Simulation summary

crystal; symmetry; method; result; experimental value
cryolite-type ScNa₃Cl₆; -; r2SCAN; "shear modulus 12 GPa; modulus of elasticity in tension 32 GPa"; -
cubic GaCa₃N (221); Pm3̄m; r2SCAN; surface energy σ 0.79 J m-2; -
wurtzite manganese(II) oxide; -; r2SCAN+U; "maximum magnetic moment on an individual atom 4.01 μB; magnetization 0.00 T; energy gain of the FM state over the most stable alternative spin configuration -139 meV per magnetic atom"; MnO (Fm-3m): ordered moment = 4.79 μB (for Mn)
ScCo4Ge6; I-42m; r2SCAN; "shear modulus 66 GPa; modulus of elasticity in tension 172 GPa"; -
tetragonal V₃Ti; P4/nmm; r2SCAN; total magnetic moment per atom 0.00 μ_B/atom; -
tetragonal GaZn₂LiSe₄ (101); I4̄2m; r2SCAN; surface energy σ 0.51 J m-2; -
ilmenite-type nickel titanate; -; r2SCAN; E_form -2.48 eV per atom; formation enthalpy = -1202 kJ/mol (298 K, Kubaschewski's thermochemical tables)
hexagonal AgSrAs; P6₃/mmc; HSE06 with spin-orbit coupling; "HSE06 direct–fundamental gap difference including SOC 0.00 eV; decrease in the HSE06 bandgap on including SOC 0.07 eV"; -
trigonal In₂Bi₂Te₅; P3̄m1; HSEsol; computed band gap 0.00 eV; -
tetragonal MnZn₃S₄; P4̄m2; derived from the RPA on the spins' coupling (on r2SCAN+U's orbitals); ΔE_RPA = E(FM) − E(lowest antiparallel order) 72 meV per magnetic atom; -
trigonal magnesium arsenide; -; r2SCAN; E_form -0.76 eV per atom; Mg3As2 (phase not stated): formation enthalpy = -440 kJ/mol (298 K, Knudsen effusion mass spectrometry)
orthorhombic Th₂MnN₃; Immm; r2SCAN, harmonic; "r2SCAN-calculated lowest optical vibrational frequency at Γ (minus sign for imaginary modes) 104 cm^-1; r2SCAN wavenumber of the highest optical mode at Γ excluding the non-analytical term 692 cm^-1; lowest r2SCAN vibrational frequency among modes that double the unit cell (negative for an imaginary mode) 68 cm^-1; r2SCAN most negative phonon frequency (0 if no imaginary modes) 0 cm^-1; max. phonon freq. (r2SCAN) 783 cm^-1; r²SCAN mean phonon frequency 292 cm^-1"; -
trigonal Ca₆N₃I₂F; P3̄m1; r2SCAN; total magnetic moment per atom 0.00 μ_B/atom; -
orthorhombic AlNiCa₂O₅; Ima2; r2SCAN; V/N 11.5 Å³/atom; -
hexagonal Mn₆Si₂B (112̄1); P6̄2m; r2SCAN; surface energy σ 1.91 J m-2; -
oldhamite (calcium sulfide); -; HSE06; computed direct gap Eg^dir 4.32 eV; smallest direct gap = 5.3 eV